Task: estimate the r²SCAN+SOC result for ZnSbP in I2$_1$2$_1$2$_1$ (remark: doubtful: the gap is so narrow that the bands may be crossed or inverted).
Answer: calculated band gap 0.05 eV

Q: What does DFT-LDA give for CoSnCl$_5$F in P1 (at p = 2 GPa)?
A: The magnetic moment is 0.38 μB/atom.

Q: What does DFT-LDA give for NaCaAsO$_4$ in I$\bar{4}$?
A: The volume is 16.7 Å³/atom.
In experiments on NaCaAsO4 (Pnma), the volume is 14.32 Å³/atom (173 K, diffraction).

Q: What does DFT-LDA give for SnCoGe in F-43m?
A: The lowest optical phonon at the zone centre (negative if imaginary) is 160.3 cm⁻¹.

Q: What does r²SCAN give for ScBiO$_4$ in Cmmm?
A: The volume is 13.0 Å³/atom.

Task: estimate the HSE result for Mg2ScPd2 in C2/m (remark: without LO-TO splitting).
Answer: highest zone-center phonon 275 cm-1

Task: estimate the DFT-LDA result for K$_3$MgCuBiO$_6$ in C2 (remark: doubtful: the run may have ended in a false, metastable or unconverged electronic or spin state).
Answer: largest spin moment on one atom 0.000 μB

Task: estimate the HSE result for Sc2PN in P4/mmm.
Answer: volume 15.1 Å³/atom

Q: What does GGA-PBEsol give for BaPtP2 in P2/m?
A: The lowest optical phonon at the zone centre (negative if imaginary) is 76.90 cm⁻¹.

Task: estimate the SevenNet-0 (machine-learned potential) result for LiAgGeO3 in P212121.
Answer: elastic Debye temperature 305.9 K

Task: estimate the SevenNet-0 (machine-learned potential) result for Ca$_2$ZnTe$_2$S in Immm (remark: without LO-TO splitting).
Answer: highest zone-center phonon 252 cm-1

Task: estimate the r²SCAN result for ZrAuAl in P6$_3$/mmc (+1.5% uniaxial strain parallel to [11$\bar{2}$0]) (remark: without LO-TO splitting).
Answer: highest zone-center phonon 327 cm-1

Task: estimate the HSE result for Cr$_4$Al in C2/m.
Answer: density of states within about 0.4 eV of the Fermi level 0.413 states/eV per atom

Q: What does r²SCAN give for Cu$_5$Ag$_3$ in Amm2?
A: The volume is 13.7 Å³/atom.

Task: estimate the r²SCAN result for Ru3Al2Sn in P-3m1.
Answer: volume 14.3 Å³/atom

Q: What does GGA-PBEsol give for Ag$_3$AlGa$_2$O$_6$ in C2/m (-1% uniaxial strain parallel to [001]) (remark: doubtful)?
A: The static dielectric constant is 11.2.

Task: estimate the GGA-PBEsol result for CoNiAl2 in P4/mmm (on the lattice of CoNiZn2).
Answer: density of states within about 0.2 eV of the Fermi level 0.406 states/eV per atom and mean Fermi velocity 5.174 10⁵ m/s

Task: estimate the GGA-PBEsol result for MgZn5GeO8 in Immm.
Answer: electron effective mass 0.24 m_e

Task: estimate the rVV10 result for SiSH$_2$ in Cm (remark: without LO-TO splitting).
Answer: highest zone-center phonon 4266 cm-1

Task: estimate the r²SCAN result for Pd$_2$CuAl in P4/mmm.
Answer: density of states within about 0.2 eV of the Fermi level 0.192 states/eV per atom, mean Fermi velocity 7.236 10⁵ m/s, Drude plasma energy (mean over directions) 4.927 eV, Drude plasma energy (in the basal plane) 4.294 eV, Drude plasma energy (along c) 5.995 eV and resistivity times mean free path, ρλ (mean over directions) 17.41 10⁻¹⁶ Ω m²

Q: What does GGA-PBEsol give for VRh$_2$Ga in P4/mmm?
A: The resistivity times mean free path, ρλ (mean over directions) is 8.095 10⁻¹⁶ Ω m², the resistivity times mean free path, ρλ (in the basal plane) is 8.371 10⁻¹⁶ Ω m², the resistivity times mean free path, ρλ (along c) is 7.595 10⁻¹⁶ Ω m², the Poisson's ratio (Hill average) is 0.301, the longitudinal speed of sound in a polycrystal is 6.096 km/s and the transverse speed of sound in a polycrystal is 3.252 km/s.

Q: What does GGA-PBEsol give for HfZr$_2$GeO$_8$ in I$\bar{4}$2m?
A: The static dielectric constant is 23.5.

Task: estimate the DFT-LDA result for Te in Pm-3m (at 1.5 GPa).
Answer: density of states within about 0.2 eV of the Fermi level 0.534 states/eV per atom, mean Fermi velocity 16.33 10⁵ m/s, Drude plasma energy (mean over directions) 11.16 eV and resistivity times mean free path, ρλ (mean over directions) 6.461 10⁻¹⁶ Ω m²

Q: What does PET-MAD-S 1.6 (machine-learned potential) give for MgGa₂PbN₄ in No. 25?
A: The formation energy is -0.27 eV/atom.